crystal; space group; functional; remark; calculated energy gap [eV]; experimental value
Sr₅YO₆ (strontium yttrium oxide); C2/m; r²SCAN; -; 0.00; -
intermetallic WRu₂; I4₁/amd; r2SCAN+rVV10; -; 0.00; -
MgCrO₄ (magnesium chromium oxide); Cmcm; DD-r2SCANH; -; 5.09; -
Ga₂GeO₅; P2₁/c; HSE06; -; 4.52; -
SrZrO₃ (strontium zirconium oxide); Cmcm; DD-r2SCANH with spin-orbit coupling; -; 6.13; -
HgPt₂S₃ (mercury platinum sulfide); P3̄m1; r²SCAN; -; 0.00; -
InGeBi; Pnma; r2SCAN+rVV10; -; 0.00; -
In₂AlN₃ (indium aluminum nitride); Cm; r²SCAN; -; 0.93; -
Al4C2SeS; P3m1; HSE06; -; 3.32; -
K6CoSe4; P63mc; HSE06; -; 2.63; -
Zn₂GeS₄; I4̄2m; HSE06; -; 3.62; -
Au₅Si₂ (gold silicide); Cmcm; r²SCAN; -; 0.00; -
Li₂CaHfF₈ (lithium calcium hafnium fluoride); I4̄; r2SCAN+rVV10; -; 7.83; -
intermetallic Ba₂Cd₃In; Cm; r2SCAN+rVV10; -; 0.00; -
Nd5AsTe4; R-3m; r2SCAN+rVV10; 4f levels left out; 0.00; -
monoclinic ZrO₂; P2₁/c; PBE0; -; 6.04; band gap = 5.5 eV